First-principles data

formula  space group  system  method  remark  result  experimental value
bcc tantalum  -  under biaxial strain of +3% in the (001) plane, other dimensions fixed  GGA-PBEsol  -  ab-plane ρ × λ 4.495 10⁻¹⁶ Ω m²; c-axis resistivity–mean free path product 4.180 10⁻¹⁶ Ω m²; total energy per atom referenced to zero strain 41.33 meV per atom; avg. in-plane stress (+ = tension) 11.75 GPa  -
Mg2SrAs2  P-3m1, #164  -  GGA-PBEsol  -  volume per atom 25 A^3/atom  -
2H-aluminum nitride  -  uniaxial [11-20] strain of +3%  GGA-PBEsol  without LO-TO splitting  highest-frequency Γ mode without LO–TO splitting 708 cm-1  AlN (F-43m): highest zone-centre phonon 646 cm⁻¹ (film, infrared spectroscopic ellipsometry)
B2 AuMg  -  -  r²SCAN  -  dimensionless electron–phonon coupling λel-ph 0.395; electron mean free path λ (300 K) 15.92 nm  -
Nb (niobium)  Im-3m, #229  -  EAM (force field)  -  volume per atom 18 A^3/atom  volume 18.07 Å³/atom (diffraction)
fluorite-type SrCl2  Fm-3m  +2% biaxial strain in the (001) plane  GGA-PBEsol  -  volume per atom 28 A^3/atom  unstrained SrCl2 (Fm-3m): volume 28.23 Å³/atom (diffraction)
PtLi2Cl6  Fm-3m, #225  -  GGA-PBEsol  -  harmonic average of the effective mass of holes over crystal directions 1.968 m_e  -
Li2ZrN2 (lithium zirconium nitride)  P-3m1, #164  (0001) plane strained biaxially by +0.8%  GGA-PBEsol  -  polycrystalline longitudinal sound velocity 8.147 km/s; shear sound speed (polycrystalline) 5.164 km/s; Debye characteristic temperature from elastic data 782.7 K  -
AlB2-type yttrium diboride  -  (10-10) plane strained biaxially by +1.5%  r²SCAN  -  lowest optical-branch frequency at the BZ center (negative for an imaginary mode) 334.7 cm-1; dimensionless electron–phonon coupling λel-ph 0.434; electron mean free path λ (300 K) 8.992 nm  -
rock-salt TiC  Fm-3m  +1.6% biaxial strain in the (001) plane  GGA-PBEsol  -  electronic DOS in a window of about ±0.2 eV centered on the Fermi energy 0.152 states/eV per atom; ⟨vF⟩ 5.635 10⁵ m/s; Drude plasma energy ħω_p averaged over directions 3.544 eV; ωp (basal plane) 3.567 eV; bare c-axis plasma frequency ωp,c 3.499 eV; directionally averaged resistivity–mean free path product 23.85 10⁻¹⁶ Ω m²  -
In4P3Bi  P-43m, #215  -  PET-OMAD-S (machine-learned potential)  -  heat of formation -0.1 eV/atom  -
rocksalt hafnium carbide  Fm-3m, #225  (110) plane strained biaxially by -0.5%  GGA-PBE  -  volume per atom 12 A^3/atom  -
LiIS3  P63, #173  -  GGA-PBEsol  without LO-TO splitting  highest-frequency Γ mode without LO–TO splitting 513 cm-1  -
ordered Ge0.5Si0.5C  P-6m2, #187  uniaxial [1-100] strain of -1%  PBE+D3  -  volume per atom 16 A^3/atom  -
Cu2O  Pn-3m  +1% uniaxial strain along [001]  PBE+D3(BJ)  without LO-TO splitting  highest-frequency Γ mode without LO–TO splitting 644 cm-1  unstrained Cu2O (cuprite, Pn-3m): highest zone-centre phonon 605 cm⁻¹ (single crystal, infrared reflectance with Kramers-Kronig transformation)
rocksalt sodium fluoride  -  uniaxial [110] strain of -2%  PBE+D3  -  volume per atom 13 A^3/atom  unstrained NaF (Fm-3m): volume 12.44 Å³/atom (303 K, diffraction)
L12 CuAu3  -  -  GGA-PBEsol  -  dimensionless electron–phonon coupling λel-ph 0.185; electron mean free path λ (300 K) 26.98 nm  -
ordered Cd0.5Zn0.5Se  P-4m2, #115  -  GGA-PBEsol  -  harmonic average of the effective mass of holes over crystal directions 0.164 m_e; arithmetic mean of the Voigt and Reuss shear moduli 20.63 GPa; aggregate Young's modulus Y (VRH) 55.34 GPa; elastic constant C11 90.62 GPa; elastic constant C12 32.17 GPa  -
AlIn2N3  Imm2, #44  at the lattice parameters of Ga2AlN3  GGA-PBEsol  -  average electron effective mass 0.18 m_e  -
4H diamond (carbon)  -  -  GGA-PBEsol  without LO-TO splitting  highest-frequency Γ mode without LO–TO splitting 1316 cm-1  C (diamond, Fd-3m): highest zone-centre phonon 1332 cm⁻¹ (single crystal, Raman)
SiS2 (silicon disulfide)  P41212, #92  -  r²SCAN  -  harmonic average of the effective mass of holes over crystal directions 0.697 m_e  -
Ti2HfC3  P-3m1, #164  -  r²SCAN  -  ab-plane ρ × λ 25.02 10⁻¹⁶ Ω m²; c-axis resistivity–mean free path product 23.25 10⁻¹⁶ Ω m²; ν_VRH 0.202; polycrystalline longitudinal sound velocity 8.006 km/s; shear sound speed (polycrystalline) 4.891 km/s; Debye characteristic temperature from elastic data 724.4 K  -
B2AsSb  R3m, #160  -  RPBE  -  harmonic average of the effective mass of holes over crystal directions 0.216 m_e  -
MgY  Pm-3m, #221  at the lattice parameters of YZn  r²SCAN  -  electronic DOS in a window of about ±0.2 eV centered on the Fermi energy 1.008 states/eV per atom; ⟨vF⟩ 3.308 10⁵ m/s; Drude plasma energy ħω_p averaged over directions 3.968 eV; directionally averaged resistivity–mean free path product 11.53 10⁻¹⁶ Ω m²  -
PtZrGe  F-43m, #216  uniaxial [110] strain of -2%  GGA-PBEsol  -  lowest optical-branch frequency at the BZ center (negative for an imaginary mode) 175.9 cm-1  -
CsCl-type RuTi  -  under 6 GPa pressure  r²SCAN  without LO-TO splitting  highest-frequency Γ mode without LO–TO splitting 243 cm-1  -
HfSiC2  R3m, #160  (0001) plane strained biaxially by -2.4%  HSE  -  theoretical VBM–CBM gap 2.0 eV  -
WSiC2  P3m1, #156  -  GGA-PBEsol  -  lattice parameter along the a axis 3.088 Å; lattice parameter c 5.583 Å; volumetric mass density 8.499 g/cc; mean distance to the closest neighbouring atom 1.929 Å  -
rutile SnO2  P42/mnm  -  GGA-PBEsol  -  lattice parameter along the a axis 4.770 Å; lattice parameter c 3.213 Å; volumetric mass density 6.846 g/cc; mean distance to the closest neighbouring atom 2.066 Å  a = 4.737, c = 3.186 Å (tetragonal), density 6.99 g/cm³ (cassiterite, pure material)
Al2ScYN4  R-3m, #166  -  GGA-PBE  doubtful: it includes the strain energy of another functional's geometry  heat of formation -1.3 eV/atom  -
Au (gold)  Fm-3m, #225  under 2 GPa pressure  r²SCAN  -  volume per atom 17 A^3/atom  Au (Fm-3m) at ambient pressure: volume 16.96 Å³/atom (diffraction)
B2 PdCu  Pm-3m  -1.2% biaxial strain in the (001) plane  GGA-PBEsol  -  volume per atom 13 A^3/atom  unstrained PdCu (Pm-3m): volume 13.34 Å³/atom (diffraction)